DFT results

compound & space group & system & theory & remark & highest-frequency Γ mode without LO–TO splitting [cm^-1] & measured \\
\hline
beta-indium monoselenide & - & -1% [11$\bar{2}$0] uniaxial strain & HSE06+D3 & without LO-TO splitting & 231 & unstrained InSe (P63/mmc): highest zone-centre phonon = 227 cm⁻¹ (micro-Raman at room temperature) \\
lanthanum ruthenium boride (LaRu$_2$B$_2$) & Fddd, #70 & - & PBEsol & without LO-TO splitting & 744 & - \\